Computed values

ScGe2SbTe5 [P3m1] by GGA-PBEsol → directional harmonic mean hole mass ⟨1/m<sub>h</sub>*⟩⁻¹ 0.109 m_e
N<sub>2</sub>PSbSr<sub>6</sub> [P4/mmm, tetragonal], on the lattice of Ca6N2PSb by PET-OMat-S (machine-learned potential) (remark: without LO-TO splitting) → highest optical phonon frequency at Γ 518 cm⁻¹
γ′-tetracobalt nitride, +1.6% uniaxial strain along [111] by GGA-PBEsol → lattice constant a 3.676 Å, D<sub>calc</sub> 8.352 g/cc, mean distance to the closest neighbouring atom 1.986 Å, shortest N nearest-neighbour distance 1.838 Å, maximum first-shell N–neighbour separation r<sub>max</sub> 1.838 Å, average transverse strain -0.539 %; vs expt.: unstrained Co4N (Pm-3m): a = 3.738 Å
ordered Mg<sub>0.5</sub>Zn<sub>0.5</sub>Te [P-4m2, tetragonal], +3% biaxial strain in the (001) plane by PET-MAD-S 1.6 (machine-learned potential) → V/N 31.7 Å3/atom
Br<sub>8</sub>CoZn<sub>3</sub>, free-standing 2D crystal by GGA-PBEsol → IP 6.05 eV
BiO<sub>2</sub>Se<sub>2</sub>V [Cmmm, orthorhombic], on the lattice of BiTaO2Se2 by GGA-PBE → mean distance to the closest neighbouring atom 2.274 Å, ⟨d⟩ from the V site to its 4 NNs 1.982 Å
lithium hydroxide (LiOH) [P4/nmm, tetragonal], -1% biaxial strain in the (001) plane by rev-vdW-DF2 → V/N 8.8 Å3/atom; vs expt.: unstrained LiOH (P4/nmm): volume = 9.08 Å³/atom (diffraction)
B5N3As2 [Imm2] by GGA-PBEsol → average DOS within approximately ±0.2 eV of the Fermi level 0.042 states/eV per atom
B<sub>2</sub>La [I4/mmm, tetragonal], on the lattice of LaC2 by PET-OMat-S (machine-learned potential) → lowest ω<sub>opt</sub>(Γ) (< 0 if imaginary) -78.64 cm⁻¹
Ge<sub>2</sub>Te<sub>5</sub>V<sub>2</sub> [P-3m1, trigonal], -1.5% biaxial strain in the (0001) plane, other dimensions held by rVV10 → average DOS within approximately ±0.2 eV of the Fermi level 0.850 states/eV per atom, spin polarization P close to the Fermi level 95.14 %, maximum local spin moment 2.001 μ_B, strain energy 3.951 meV/atom, average of the two in-plane principal stresses (tension taken as positive) -1.498 GPa
ordered WGe<sub>0.8</sub>Si<sub>1.2</sub> [Cm, monoclinic], +2% biaxial strain in the (001) plane, other dimensions held by GGA-PBEsol (remark: doubtful) → strain energy 17.95 meV/atom
AlIMgSe<sub>2</sub> [P2/m, monoclinic] by GGA-PBEsol → lattice constant a 4.609 Å, unit cell dimension b 3.693 Å, length of lattice vector c 8.067 Å, D<sub>calc</sub> 4.136 g/cc, mean distance to the closest neighbouring atom 2.593 Å, ∠(a, c) of the conventional cell 100.6 °
AlFeNi<sub>7</sub>Pr<sub>3</sub> [P6<sub>3</sub>/mmc, hexagonal] by GGA-PBE → V/N 15.9 Å3/atom
As<sub>2</sub>S<sub>2</sub>Se, free-standing 2D crystal by r²SCAN → IP 5.98 eV
Y2NiSiS6 [P4/mmm] by GGA-PBEsol → V/N 17.9 Å3/atom
Ga<sub>2</sub>InP<sub>3</sub> [P3m1, trigonal], -3.6% biaxial strain in the (11-20) plane by GFN1-xTB (tight binding) (remark: without LO-TO splitting) → highest optical phonon frequency at Γ 392 cm⁻¹
Hf<sub>3</sub>S<sub>2</sub>Se<sub>3</sub>Te [P3m1, trigonal], -1.2% biaxial strain in the (0001) plane by r2SCAN+D3(BJ) → V/N 24.5 Å3/atom
HfZrN2 [P-3m1] by GGA-PBEsol → formation energy from the elements -1.94 eV per atom
tetragonal Sc6HgAlC2 [P4/mmm], (001) biaxial strain, ε = -2.25% by GGA-PBEsol → (001) out-of-plane strain 1.029 %
Ni4GeSi3 [R3], +2.4% shear strain between [11-20] and [0001] by GGA-PBEsol → mean distance to the closest neighbouring atom 2.355 Å, shortest Si nearest-neighbour distance 2.330 Å, maximum first-shell Si–neighbour separation r<sub>max</sub> 2.868 Å
disilicon dinitride oxide (Si<sub>2</sub>N<sub>2</sub>O) [Cmc2<sub>1</sub>, orthorhombic], -2.4% uniaxial strain along [100] by GLLB-SC → calculated E<sub>g</sub>^dir 8.410 eV
AlIn<sub>2</sub>O<sub>6</sub>Sc [R3, rhombohedral] by MS2 (remark: doubtful: it includes the strain energy of another functional's geometry) → formation energy from the elements -2.56 eV per atom
BiAlO3 [R3m] by PET-MAD-S 1.6 (machine-learned potential) → V/N 11.2 Å3/atom
ZrVS4 [P-6m2], +1% biaxial strain in the (0001) plane, other dimensions held by DFT-LDA → magnetic moment per atom 0.08 μB per atom
PbLa2ZrO6 [I-42m] by GGA-PBEsol (remark: doubtful) → electron effective mass 1.99 m_e
Li4SrN2 [I41/amd] by GGA-PBEsol → lattice constant a 3.783 Å, length of lattice vector c 26.68 Å, D<sub>calc</sub> 2.495 g/cc, mean distance to the closest neighbouring atom 2.054 Å; vs expt.: a = 3.822, c = 27.042 Å (tetragonal Li4SrN2 type, X-ray diffraction)
ferroelectric orthorhombic hafnium oxide, +1.5% biaxial strain in the (001) plane by GGA-PBE → lattice constant a 5.347 Å, unit cell dimension b 5.124 Å, length of lattice vector c 5.040 Å, D<sub>calc</sub> 10.13 g/cc, mean distance to the closest neighbouring atom 2.074 Å, shortest O nearest-neighbour distance 2.051 Å; vs expt.: unstrained HfO2 (phase not stated): density = 10.2 g/cm³
TaWN2 [Pmm2], +1% biaxial strain in the (010) plane by PET-OMat-S (machine-learned potential) → V/N 10.8 Å3/atom
BiClMnS<sub>2</sub> [C2/m, monoclinic], +1% biaxial strain in the (001) plane by GGA-PBEsol → maximum local spin moment 4.255 μ_B, strain energy 0.990 meV/atom, average of the two in-plane principal stresses (tension taken as positive) 0.902 GPa
BiSbSe<sub>3</sub> [C2/m, monoclinic] by PBE+D3(BJ) → formation energy from the elements -0.28 eV per atom
AlGa<sub>2</sub>InN<sub>3</sub>P [Pm, monoclinic], -2% biaxial strain in the (001) plane by r²SCAN → maximum first-shell In–neighbour separation r<sub>max</sub> 2.383 Å, (001) out-of-plane strain 1.557 %
MoO<sub>9</sub>Se<sub>2</sub> [Cmmm, orthorhombic] by PET-OMAD-S (machine-learned potential) → K<sub>0</sub> 140 GPa